{"formula": "Cd3In2Br8", "sg": "C2/m", "xc": "r2SCAN+rVV10", "cell volume per atom [Å^3/atom]": 33.0}
{"formula": "AlCsPo2", "sg": "C2/c, no. 15", "xc": "r2SCAN+rVV10", "cell volume per atom [Å^3/atom]": 42.1}
{"formula": "Ni2CuCaBa2F14", "sg": "C2/c, no. 15", "xc": "r2SCAN+U", "cell volume per atom [Å^3/atom]": 13.2}
{"formula": "AgPt2Mg5", "sg": "Pbam, no. 55", "xc": "r2SCAN", "cell volume per atom [Å^3/atom]": 17.2}
{"formula": "IrScAs", "sg": "P-62m, no. 189", "xc": "r2SCAN", "cell volume per atom [Å^3/atom]": 16.4}
{"formula": "Ga2Ag4Ba3", "sg": "C2/m, no. 12", "xc": "r2SCAN", "cell volume per atom [Å^3/atom]": 29.7}
{"formula": "CoY4Ge8", "sg": "Pmm2, no. 25", "xc": "r2SCAN", "cell volume per atom [Å^3/atom]": 20.2}
{"formula": "ordered Rb2Te0.8S0.2", "sg": "I4/m, no. 87", "xc": "r2SCAN+rVV10", "cell volume per atom [Å^3/atom]": 48.0}
{"formula": "NiMgP2O7", "sg": "P-1, no. 2", "xc": "r2SCAN+U", "cell volume per atom [Å^3/atom]": 10.8}
{"formula": "SnAs3Te6", "sg": "P21/m, no. 11", "xc": "r2SCAN+rVV10", "cell volume per atom [Å^3/atom]": 30.6}
{"formula": "IrNi2Nb", "sg": "Cmcm, no. 63", "xc": "r2SCAN", "cell volume per atom [Å^3/atom]": 13.1}
{"formula": "Ag2Pd4Ba3", "sg": "C2/m, no. 12", "xc": "r2SCAN", "cell volume per atom [Å^3/atom]": 25.9}
{"formula": "PtCuSb4", "sg": "P21/c", "xc": "r2SCAN", "cell volume per atom [Å^3/atom]": 22.8}
{"formula": "Rh2CoV3", "sg": "Cmmm, no. 65", "xc": "r2SCAN", "cell volume per atom [Å^3/atom]": 13.0}
{"formula": "niobium(IV) pyrophosphate", "sg": "Pca21, no. 29", "xc": "r2SCAN", "cell volume per atom [Å^3/atom]": 14.5, "observed": "NbP2O7 (Pa-3): volume = 13.20 Å³/atom (diffraction)"}
{"formula": "Bi2Ni4Zr2HfSb2", "sg": "I-42m, no. 121", "xc": "r2SCAN", "cell volume per atom [Å^3/atom]": 20.6}
{"formula": "TiRhBi", "sg": "F-43m", "xc": "r2SCAN", "cell volume per atom [Å^3/atom]": 20.2}
{"formula": "KBrF5", "sg": "C2/c, no. 15", "xc": "r2SCAN", "cell volume per atom [Å^3/atom]": 15.8}
{"formula": "Ti5Te6Se2", "sg": "C2/m, no. 12", "xc": "r2SCAN+rVV10", "cell volume per atom [Å^3/atom]": 24.9}
{"formula": "AlAgSc2", "sg": "Fm-3m, no. 225", "xc": "r2SCAN", "cell volume per atom [Å^3/atom]": 20.0}
{"formula": "Ni3Ta2Ge", "sg": "P63/mmc, no. 194", "xc": "r2SCAN", "cell volume per atom [Å^3/atom]": 13.2}
{"formula": "OsZrSi", "sg": "Pnma, no. 62", "xc": "r2SCAN", "cell volume per atom [Å^3/atom]": 16.2}
{"formula": "Al2Zn3Zr3", "sg": "Cmcm, no. 63", "xc": "r2SCAN", "cell volume per atom [Å^3/atom]": 17.9}
{"formula": "Li4FeAsO6", "sg": "C2", "xc": "r2SCAN+U", "cell volume per atom [Å^3/atom]": 8.6}
{"formula": "PdScP", "sg": "Pnma, no. 62", "xc": "r2SCAN", "cell volume per atom [Å^3/atom]": 15.8}
{"formula": "BaTlIO6", "sg": "P-31c, no. 163", "xc": "r2SCAN", "cell volume per atom [Å^3/atom]": 16.8}
{"formula": "BiMg5Sc6", "sg": "Cmmm, no. 65", "xc": "r2SCAN", "cell volume per atom [Å^3/atom]": 23.2}
{"formula": "BiLa2AsO6", "sg": "Cmc21, no. 36", "xc": "r2SCAN", "cell volume per atom [Å^3/atom]": 16.9}
{"formula": "NbTi2Si", "sg": "P4/mmm, no. 123", "xc": "r2SCAN", "cell volume per atom [Å^3/atom]": 15.7}
{"formula": "C11H10F2O2", "sg": "P-1, no. 2", "xc": "r2SCAN+rVV10", "cell volume per atom [Å^3/atom]": 9.3}
{"formula": "EuBa3Br4F4", "sg": "P4mm, no. 99", "xc": "r2SCAN+rVV10", "cell volume per atom [Å^3/atom]": 24.0}
{"formula": "Ni9Mn2As", "sg": "P4/mmm, no. 123", "xc": "r2SCAN", "cell volume per atom [Å^3/atom]": 11.2}